CsTiF4 (P4/nmm): calculated and measured properties

Volume: expt.: 16.91 Å³/atom (diffraction) | calculated: r²SCAN 17.15 Å³/atom; r²SCAN+U 17.24 Å³/atom